r²SCAN predicts that H4InRb [I41/a] has a magnetization M of 0.0 Bohr magnetons per atom. r²SCAN predicts that Fe2CoGe [P4/nmm] has a G of 76 GPa and a modulus of elasticity in tension of 199 GPa. r²SCAN gives BaCu4Sn2 [R-3m] a cell volume per atom of 21 Å3/atom. r²SCAN gives Rb34Sr7S24 [P1] a formation energy of -1.4 eV/atom. r²SCAN predicts that GdPd6Pt [Fm-3m] has a cell volume per atom of 16 Å3/atom. r2SCAN+U gives CoPtO2 [R-3m] a calculated VBM–CBM gap of 0.0 eV. Experiment gives it a band gap of 0 eV (delafossite 3R, metallic, no gap). r2SCAN+D4 gives ZrCl2 [C2/m] a calculated VBM–CBM gap of 0.6 eV. PBE predicts that Ba2O6SnTi [P4/mmm] has a magnetization M of 0.0 Bohr magnetons per atom. r2SCAN+U predicts that CrO3Sr [P3121] has a calculated VBM–CBM gap of 0.6 eV. r²SCAN gives Ra2MgPoO6 [Fm-3m] a cell volume per atom of 15 Å3/atom. r²SCAN gives CoO6Sr2Ta [Fm-3m] a ρ of 7.25 g/cc and a cohesive energy of 6.16 eV/atom. r²SCAN gives Cs2CoO3 [C2/m] (bands: r2scan) a bandwidth W of the frontier d states of 2.60 eV, a largest hopping integral in the frontier d bands of 0.876 eV and a frontier d-level spread of 1.63 eV.